Computed values

GGA-PBEsol gives ScInN2 [R-3m] (-2.4% biaxial strain in the (0001) plane) a lattice constant a of 3.171 Å, a lattice constant c of 15.77 Å, a density of 6.816 g/cm³, a mean distance to the nearest neighbour of 2.234 Å, a shortest distance from In to its first shell of neighbours of 2.294 Å and a longest distance from In to its first shell of neighbours of 2.294 Å. revPBE predicts that In2NAs [P3m1] has a volume of 23 Å³/atom. GFN1-xTB (tight binding) predicts that rock-salt TiN [#225] has a volume of 9 Å³/atom. Experimentally, TiN (Fm-3m) has a volume of 9.51 Å³/atom (diffraction). PET-MAD-S 1.6 (machine-learned potential) predicts that TaGe [#109] has a shear modulus (Hill average) of 112.9 GPa, a Young's modulus (Hill average) of 277.2 GPa, an elastic constant C11 of 285.1 GPa, an elastic constant C12 of 160.4 GPa, an elastic constant C13 of 101.7 GPa and an elastic constant C33 of 245.3 GPa. GGA-PBEsol gives H4AsF [#186] (remark: doubtful) a hole mass (harmonic mean over directions) of 3.887 m_e. HSEsol predicts that TiZrO4 [#119] (under uniaxial strain of +2.4% in the [110] direction) has a calculated smallest direct gap of 3.922 eV. As measured, unstrained TiZrO4 (alloy, Pbcn) has a band gap of 3.65 eV (diffuse reflectance at room temperature). GGA-PBEsol gives WFe7 [#229] ([110]–[001] shear strain: +0.75%) a mean distance to the nearest neighbour of 2.461 Å, a shortest distance from W to its first shell of neighbours of 2.461 Å and a longest distance from W to its first shell of neighbours of 2.479 Å. vdW-DF-cx gives Ni3CoSi4 [#6] a density of states within about 0.2 eV of the Fermi level of 0.290 states/eV per atom. GGA-PBE gives NiCo3Si8 [#12] (under uniaxial strain of -3.6% in the [001] direction) a longest distance from Ni to its first shell of neighbours of 2.353 Å and a mean transverse strain of 1.201 %. r2SCAN meta-GGA gives a nanosheet of NiCoBr4 (+2.25% in-plane biaxial strain) an electron affinity of 5.3 eV. DFT-LDA gives NiCo3Fe4 [#65] ((001) biaxial strain, ε∥ = -1.5%, ε⊥ = 0) a density of states within about 0.2 eV of the Fermi level of 0.959 states/eV per atom, a spin polarisation near the Fermi level of -54.62 %, a largest spin moment on one atom of 2.586 μB, an energy relative to the unstrained cell of 8.951 meV/atom and a mean in-plane stress, positive in tension of -9.054 GPa. LAK gives Li2HOI [#62] a calculated band gap of 4.9 eV.